Simulation summary

Within PET-MAD-S 1.6 (machine-learned potential), CsGaF4 [I-4m2] is found to have a lowest ω_opt(Γ) (< 0 if imaginary) of -51.58 cm-1.

LaCeBr6 [P-6] was studied in PBE, where its net magnetization equals 0.12 μB/atom.

Within PET-OMat-S (machine-learned potential), Hf3Ge2SiN8 [Pm] (remark: without LO-TO splitting) is found to have a highest optical phonon frequency at Γ of 911 cm-1.

2H-WSe2 [P63/mmc] was studied in PBE+D3(BJ), where its lowest ω_opt(Γ) (< 0 if imaginary) equals 26.55 cm-1, its average ε∞ equals 13.08 and its direction-averaged n(0) equals 3.616. In experiments on it, the refractive index is 4.5 (at 589 nm, only one index listed).

Within MACE-MPA-0 (machine-learned potential), HfTi3N4 [Cmmm] is found to have an average volume per atom of 10.2 Å³ per atom.

Within PBE+D3, InGaNAs [P3m1] is found to have a lowest ω_opt(Γ) (< 0 if imaginary) of 54.08 cm-1.

Nb2CN [P4/mmm] (+1.5% shear strain between [001] and [110]) was studied in r2SCAN, where its mean nearest-neighbour (NN) spacing equals 2.222 angstrom, its shortest N nearest-neighbour distance equals 2.222 angstrom and its longest center-to-vertex distance in the N coordination polyhedron equals 2.224 angstrom.

rutile HfO2 [P4_2/mnm] was studied in HSE06, where its calculated Eg equals 5.64 eV. In experiments on HfO2 (amorphous), the band gap is 5.7 eV (electron energy loss spectroscopy).

Within PET-OMat-S (machine-learned potential), CoAuC2Se2 [Pc] is found to have an average volume per atom of 13.7 Å³ per atom.

Sc2InAlN4 [R-3m] (-1.2% biaxial strain in the (0001) plane) was studied in PBEsol, where its calculated smallest direct gap equals 1.916 eV.

Within PBEsol, WCr3N4 [P-6m2] (-2.4% biaxial strain in the (11-20) plane) (remark: doubtful) is found to have a mean density of states in a window of roughly ±0.2 eV centred on EF of 0.649 states/eV per atom.

MgNi2O3 [P-3m1] (-3% biaxial strain in the (0001) plane) was studied in PBEsol, where its perpendicular strain ε⊥ along the (0001) normal equals 2.917 %.

CuHfF6 [P-1] was studied in PBEsol, where its longest center-to-vertex distance in the F coordination polyhedron equals 2.002 angstrom.

hcp Co was studied in PET-OMat-S (machine-learned potential), where its average volume per atom equals 10.8 Å³ per atom. As measured, it has a volume of 11.07 Å³/atom (diffraction).

Within PET-MAD-S 1.6 (machine-learned potential), YPdCd [F-43m] is found to have a B0 of 66 GPa.

Within PBE, RuCo4Si10 [R-3m] (-3% uniaxial strain along [0001]) is found to have a mean transverse strain ε_trans of 1.093 %.

PtCo2Pd5 [Pm] was studied in r2SCAN, where its net magnetization equals 0.75 μB/atom.

Ge3Sn [R3m] (+3% uniaxial strain along [11-20]) was studied in PBE, where its mean density of states in a window of roughly ±0.2 eV centred on EF equals 0.086 states/eV per atom, its E(ε) − E(0) equals 5.851 meV per atom and its uniaxial stress (tension positive) equals 2.352 GPa.

Within PBE, MoReS4 [P-6m2] is found to have a net magnetization of 0.07 μB/atom.

KPb2PCl2 [P-6m2] (at 6 GPa) was studied in PBEsol (remark: without LO-TO splitting), where its highest optical phonon frequency at Γ equals 272 cm-1.

Within LDA, Ge2SbGaTe5 [P3m1] (remark: doubtful: it includes the strain energy of another functional's geometry) is found to have an E_form of -0.06 eV per atom.

InGa2AlP4 [Amm2] (-3% biaxial strain in the (100) plane, other dimensions held) was studied in PBEsol, where its mean nearest-neighbour (NN) spacing equals 2.328 angstrom, its shortest Al nearest-neighbour distance equals 2.324 angstrom and its longest center-to-vertex distance in the Al coordination polyhedron equals 2.366 angstrom.

CaZrO3 [Pnma] was studied in HSEsol, where its calculated Eg equals 3.79 eV.

PbSiC2 [P3m1] was studied in LDA, where its hole effective mass mh* harmonically averaged over directions equals 0.435 mₑ, its Hill shear modulus equals 115.7 GPa, its Hill-averaged Young's modulus equals 279.9 GPa, its C11 equals 326.8 GPa and its C12 equals 90.38 GPa.

Mn2SSe [P3m1] (+1.6% biaxial strain in the (10-10) plane) was studied in PBEsol (remark: not the ground state), where its calculated Eg equals 0.00 eV.

Ga3PAs2 [Cc] (+2.25% biaxial strain in the (010) plane) was studied in PET-OMat-S+D3(BJ) (machine-learned potential), where its E(ε) − E(0) equals 10.39 meV per atom and its half-trace of the in-plane stress tensor (compression negative) equals 3.270 GPa.

Within r2SCAN, CuPt-ordered In2SbAs [R3m] (-1.2% biaxial strain in the (0001) plane) (remark: doubtful) is found to have a mean density of states in a window of roughly ±0.2 eV centred on EF of 0.016 states/eV per atom.

In3Al5N8 [Cm] was studied in PBEsol, where its calculated smallest direct gap equals 1.597 eV.

Within PBE0, Y2Ga3AlN6 [P3m1] (on the lattice of Sc2Ga3AlN6) is found to have a calculated Eg of 2.75 eV.

Within RPBE, In4PAsSb2 [P3m1] (-0.75% biaxial strain in the (0001) plane) is found to have an E(ε) − E(0) of 1.039 meV per atom and a half-trace of the in-plane stress tensor (compression negative) of -0.662 GPa.

Within PBEsol, SnGeTi4O12 [C2] is found to have an avg. NN distance at the Ti site (4 neighbors) of 1.806 angstrom.

Within rSCAN, cochromite (CoCr2O4) is found to have a calculated Eg of 1.54 eV. In the lab, it shows a band gap of 2.5 eV (single crystal, 10 K, optical conductivity onset from reflectivity).